Within r2SCAN, CaEuAgSi3 (space group Fmmm) is found to have a modulus of rigidity of 48 GPa and a Young's modulus (Y) of 116 GPa.
Ti6InSb (space group Pm-3) was studied in PBEsol, where its modulus of rigidity equals 41 GPa and its Young's modulus (Y) equals 112 GPa.
Zr2MoPd (space group P4/mmm) was studied in r2SCAN, where its modulus of rigidity equals 46 GPa and its Young's modulus (Y) equals 125 GPa.
Within r2SCAN+rVV10, magnesium sulphide (space group F-43m) is found to have a modulus of rigidity of 21 GPa and a Young's modulus (Y) of 56 GPa.
Within r2SCAN, Mg2ScO3 (space group Immm) is found to have a modulus of rigidity of 118 GPa and a Young's modulus (Y) of 285 GPa.
BaAlGe (space group P-6m2) was studied in r2SCAN, where its modulus of rigidity equals 38 GPa and its Young's modulus (Y) equals 90 GPa.
CdZn3Se4 (space group P-43m) was studied in r2SCAN, where its modulus of rigidity equals 25 GPa and its Young's modulus (Y) equals 65 GPa.
Within r2SCAN, Ti5VC3 (space group C2/m) is found to have a modulus of rigidity of 120 GPa and a Young's modulus (Y) of 301 GPa.
Within r2SCAN, AlB2-type zirconium diboride is found to have a modulus of rigidity of 239 GPa and a Young's modulus (Y) of 540 GPa. When it is measured, the shear modulus is 220 GPa (ceramic) and the Young's modulus is 526 GPa (single crystal, 300 K, rectangular parallelepiped resonance).
La3Ni3Ga (space group Cmcm) was studied in r2SCAN, where its modulus of rigidity equals 9 GPa and its Young's modulus (Y) equals 27 GPa.
Within r2SCAN, C49 zirconium disilicide is found to have a modulus of rigidity of 101 GPa and a Young's modulus (Y) of 241 GPa. When ZrSi2 (Cmcm) is measured, the Young's modulus is 263 GPa (293 K).
Within r2SCAN, GaNbF6 (space group R-3) is found to have a modulus of rigidity of 3 GPa and a Young's modulus (Y) of 9 GPa.
Within r2SCAN, alumotantite (aluminium tantalate) is found to have a modulus of rigidity of 143 GPa and a Young's modulus (Y) of 363 GPa.
Within r2SCAN, Ba4Te2I3 (space group Immm) is found to have a modulus of rigidity of 8 GPa and a Young's modulus (Y) of 22 GPa.
Within r2SCAN, MgCd2S3 (space group Cmc21) is found to have a modulus of rigidity of 18 GPa and a Young's modulus (Y) of 49 GPa.
ZrCu2Zn (space group Fm-3m) was studied in r2SCAN, where its modulus of rigidity equals 50 GPa and its Young's modulus (Y) equals 133 GPa.
Er11Co4Al9 (space group Cmmm) was studied in r2SCAN, where its modulus of rigidity equals 47 GPa and its Young's modulus (Y) equals 116 GPa.
Within r2SCAN, Rh2Si (space group Pnma) is found to have a modulus of rigidity of 81 GPa and a Young's modulus (Y) of 218 GPa.
Hf6CN5 (space group C2/m) was studied in r2SCAN, where its modulus of rigidity equals 177 GPa and its Young's modulus (Y) equals 436 GPa.
Within r2SCAN, HfSi2O6 (space group C2/c) is found to have a modulus of rigidity of 62 GPa and a Young's modulus (Y) of 155 GPa.
Within r2SCAN, Ti2CuGa (space group P4/mmm) is found to have a modulus of rigidity of 66 GPa and a Young's modulus (Y) of 169 GPa.
Within PBEsol, K2HfO3 (space group Pnma) is found to have a modulus of rigidity of 25 GPa and a Young's modulus (Y) of 65 GPa.
Within r2SCAN, Cu2CdIn2Se5 (space group Cm) is found to have a modulus of rigidity of 21 GPa and a Young's modulus (Y) of 56 GPa.
Within PBEsol, rock-salt lanthanum monotelluride (space group Fm-3m) is found to have a modulus of rigidity of 24 GPa and a Young's modulus (Y) of 63 GPa.